r²SCAN+D4 predicts that ordered Cs0.25K0.75Cl in Cmmm, no. 65 has a formation energy of -2.25 eV atom⁻¹.

r²SCAN predicts that CaYIr4 in F-43m, no. 216 has a lattice constant a of 7.532 Å, a ρ of 13.96 g/cm3, a mean nearest-neighbour (NN) spacing of 2.815 Å and an average distance d_avg from Ir to the 6 nearest atoms of 2.663 Å.

HSE06 predicts that kesterite-type Cu2ZnSnSe4 has an atomic volume of 23.4 A^3/atom. In the lab, Cu2ZnSnSe4 (I-42m) shows a volume of 22.93 Å³/atom (diffraction).

GW (G₀W₀@HSE06) gives YTlPbI6 in P312, no. 149 a computed smallest direct gap of 4.726 eV.

SevenNet-l3i5 (machine-learned potential) predicts that LaHg3Al in I4mm, no. 107 ((001) in-plane biaxial strain of +1%) has a strain energy per atom of 0.652 meV per atom and an average of the two in-plane principal stresses (tension taken as positive) of 0.407 GPa.

SevenNet-0 (machine-learned potential) predicts that AgAsO3 in C2/m, no. 12 has an atomic volume of 12.8 A^3/atom. In experiments on AgAsO3 (Pca21), the volume is 13.57 Å³/atom (diffraction).

r²SCAN gives BeCu2SnTe4 in I-4, no. 82 (-1.6% [100] uniaxial strain) a strain energy per atom of 1.053 meV per atom and a tension-positive uniaxial stress of -0.768 GPa.

AM05 predicts that Ti2GaSb3 in P-4m2, no. 115 has a D(E) averaged from about 0.2 eV below to about 0.2 eV above E_F of 0.480 states/eV per atom.

PBEsol gives Ti6PdSb2 in P-62m, no. 189 a bulk modulus K of 134 GPa.

PBEsol gives AgLiCdO2 in C2/m, no. 12 an atomic volume of 12.6 A^3/atom.

r²SCAN gives SrSe3 in P-421m, no. 113 a formation energy of -1.14 eV atom⁻¹.

PBEsol gives NbWAl in Cmcm, no. 63 a polycrystalline P-wave velocity of 5.373 km/s, a transverse acoustic velocity v_T in polycrystalline form of 2.704 km/s and a Debye characteristic temperature from elastic data of 357.9 K.

HSE06+BSE gives ordered Sr0.5Ca0.5TiO3 in R3, no. 146 a binding energy of the lowest Q = 0 exciton of 1.073 eV, an E_X (lowest bright state) of 4.357 eV and an index of refraction n at a wavelength of 589 nm accounting for electron-hole attraction of 2.198.

PBEsol gives Pb2TiNbO6 in P4/mmm, no. 123 (+2% (001) biaxial strain, out-of-plane dimension fixed) a D(E) averaged from about 0.2 eV below to about 0.2 eV above E_F of 0.262 states/eV per atom, a strain energy per atom of 13.55 meV per atom and an average of the two in-plane principal stresses (tension taken as positive) of 8.086 GPa.

PBEsol gives NaC2O2 in C2/m a total (electronic + ionic) dielectric constant of 5.8.

rVV10 gives InSb in P4/nmm, no. 129 (lattice fixed to that of InBi) a lowest optical phonon frequency at Γ (imaginary shown as negative) of 42.19 cm⁻¹.